First-principles data

Calculations on N on Te's site in BeTe (F-43m) with HSE06's form, relaxed yield a donor ionisation energy in the relaxed hybrid-DFT calculation, measured down from the CBM of 3.30 eV. Calculations on rhombohedral NbO3Rb (R3m) with DFT-r2SCAN yield a volumetric mass density of 5.48 g/cm³, an E_hull (compound itself excluded from the hull) of 28 meV/atom and an energy of cohesion of 5.84 eV/atom. Calculations on cubic Mg3O4Zn (Pm-3m) with r2SCAN, averaged at 300 K yield a mean hole effective mass m_h* of 0.92 mₑ. Calculations on cubic BeTe4Zn3 (P-43m) with DFT-r2SCAN yield an electron effective mass in the lightest direction of 0.26 mₑ, an effective electron mass m_n* in the direction of largest mass of 0.26 mₑ, a conduction-band density of states effective mass of 0.59 mₑ, a splitting between the lowest and next conduction bands at the conduction band minimum of 0.00 eV, a minimum interband spacing to the next-higher band over near-edge electron states of 0.00 eV and a lowest hole effective mass in any crystal direction of 0.53 mₑ. As measured, Sn (I41/amd) has a superconducting temperature of 3.722 K (β). Calculations on beta-Sn (I4_1/amd) (mu star: 0.09) with isotropic Eliashberg theory in r2SCAN yield a r2SCAN-based critical temperature within the isotropic Migdal–Eliashberg formalism of 4.9 K and a superconducting gap in r2SCAN of 0.800 meV. Calculations on cubic As3Ga4P (P-43m) (thickness: 1500, lifetime: 10) with DEVSIM yield a η_tandem of 33.1 %, a Jsc of the top sub-cell of 17.7 mA/cm², a silicon sub-cell short-circuit current density (J_SC) of 24.8 mA/cm² and a V_oc of the top cell of 1.35 V. In experiments on F3PdRb (Pm-3m), the density is 5.2 g/cm³ (cubic perovskite, single crystal, X-ray). With DFT-r2SCAN, we obtain for cubic F3PdRb (Pm-3m) a volumetric mass density of 5.20 g/cm³, an E_hull (compound itself excluded from the hull) of -36 meV/atom and an energy of cohesion of 3.64 eV/atom. With DFT-PBEsol, we obtain for cubic MoO3Sr (Pm-3m) an energy cost of moving an electron between two ions divided by the hopping broadening of its orbitals of 0.62. Experiment gives GeO2 (P42/mnm) a volume of 9.20 Å³/atom (diffraction). With DFT-r2SCAN, we obtain for argutite (GeO2) an atomic volume of 9 Å3/atom. With DFT-r2SCAN, we obtain for cubic AlN (F-43m) a p-type doping limit above the VBM of 0.33 eV and an upper limit of the Fermi level under n-type doping, measured down from the CBM of -1.63 eV. Calculations on orthorhombic Cl2FOP (Pnma) with CCSD(T) yield a lattice energy at the CCSD(T) level of 45.4 kJ mol⁻¹. Calculations on cubic CsGeBr3 (Pm-3m) with DFT-r2SCAN yield a volumetric mass density of 4.34 g/cm³ and an energy of cohesion of 2.93 eV/atom. Calculations on β-Ga2O3 (C2/m) with DFT-r2SCAN yield a hole self-trapping energy in r2SCAN of 0.00 eV and a depth of the self-trapped hole's level in r2SCAN of 0.00 eV. Calculations on SrLaCuMnO6 (Cm) with DFT-r2SCAN yield a magnetic moment per atom of 0.0 Bohr magnetons per atom. Calculations on LiMnSiO4 (P212121) with DFT-r2SCAN yield an atomic volume of 10 Å3/atom. With FDTD, we obtain for cubic NbO3Sr (wavelength: 1064, diameter: 100, height: 30) a Q_abs(λ = 1064 nm) of 4.77, a λ_res (disc) of 1100 nm and an absorption efficiency of the disk at resonance of 5.75.